PBEsol predicts that Sc3NiZn2 (P-3m1) (at 3 GPa) has a volume of 16.5 Å³ per atom.
PBEsol gives Mg3MnO4 (Cmmm) a volume of 9.7 Å³ per atom.
r2SCAN gives WAu2Ni2 (C2/m) a volume of 14.3 Å³ per atom.
MACE-MPA-0 (machine-learned potential) gives Hf2Zr3N4 (P-3m1) a volume of 13.3 Å³ per atom.
r2SCAN predicts that Na2PdS2 (Cmc21) has a volume of 19.8 Å³ per atom.
r2SCAN predicts that BeHg2Te2Se (Cm) has a volume of 29.0 Å³ per atom.
PBEsol predicts that Pb4HgTe5 (I4/mmm) (-2% biaxial strain in the (001) plane) has a volume of 31.3 Å³ per atom.
rVV10 predicts that C2N2S2Se (Pnma) (at 1.5 GPa) has a volume of 17.7 Å³ per atom. When C2N2S2Se (Pnma) at ambient pressure is measured, the volume is 20.37 Å³/atom (diffraction).
LDA gives KSrP (P4/nmm) a volume of 33.3 Å³ per atom.
PET-MAD-S 1.6+D3(BJ) (machine-learned potential) gives Ga8Te3Se5 (P3m1) (+4.5% biaxial strain in the (0001) plane) a volume of 28.3 Å³ per atom.
r2SCAN predicts that Al9Y3N2 (P-3m1) has a volume of 18.5 Å³ per atom.
PET-OMat-S+D3(BJ) (machine-learned potential) predicts that SbS (P-3m1) (-1% biaxial strain in the (0001) plane) has a volume of 24.8 Å³ per atom.
r2SCAN+D3(BJ)-ATM gives ordered Mo0.5W0.5NbSe4 (Pmm2) a volume of 21.5 Å³ per atom.
r2SCAN gives Fe4CoMn4 (I4/mmm) a volume of 10.1 Å³ per atom.
r2SCAN predicts that zinc nitride (Fmmm) (-3.6% uniaxial strain along [001]) has a volume of 11.5 Å³ per atom.
PBEsol gives In4C3 (R-3m) (+4.5% uniaxial strain along [11-20]) a volume of 17.0 Å³ per atom.